Computed values

When a sheet of PAsO4 (space group Pnma) (2 layers) is calculated with HSE06@PBE, the calculated electronic band gap is 6.13 eV.
When the (110) face of rock salt CsCl (space group Fm-3m) (7.3 Å film) is calculated with PBE, the calculated electronic band gap is 3.96 eV. Experimentally, bulk CsCl (Pm-3m) has a band gap of 8.3 eV.
We ran PBE0@PBE on the (100) surface of ZrO2 (space group Pca21) (8.0 Å film) and found that its calculated electronic band gap is 6.35 eV. When bulk ZrO2 (monoclinic, P21/c) is measured, the band gap is 5.83 eV (direct).
When a sheet of Li3AuH4O4 (space group Cm) (2 layers) is calculated with PBE+D3(BJ), the calculated electronic band gap is 0.19 eV.
We ran HSE06@PBE on normal spinel MgIn2S4 and found that its calculated electronic band gap is 2.70 eV.
When CdSnSi2O7 (space group C2) is calculated with HSE03, the calculated electronic band gap is 4.02 eV.
When the (100) surface of NbNO (space group I41md) (7.8 Å film) is calculated with HSE06@PBE, the calculated electronic band gap is 2.91 eV. When NbNO (P21/c) is measured, the band gap is 2.3 eV (film, 40 nm, (100) face, absorption edge from transmittance and reflectance).
We ran rev-vdW-DF2 on a sheet of hexagonal GeSb2Te4 (space group R-3m) (1 layer) and found that its calculated electronic band gap is 0.79 eV.
When Sc2InN3 (space group Immm) is calculated with rev-vdW-DF2, the calculated electronic band gap is 1.12 eV.
When sphalerite-type CdTe is calculated with PBEsol, the calculated electronic band gap is 0.73 eV. As measured, it has a band gap of 1.45 eV (cubic).
When the (010) face of SiO2 (space group Pna2_1) (14.3 Å film) is calculated with PBE, the calculated electronic band gap is 3.78 eV. In experiments on bulk SiO2 (phase not stated), the band gap is 9.0 eV (indirect).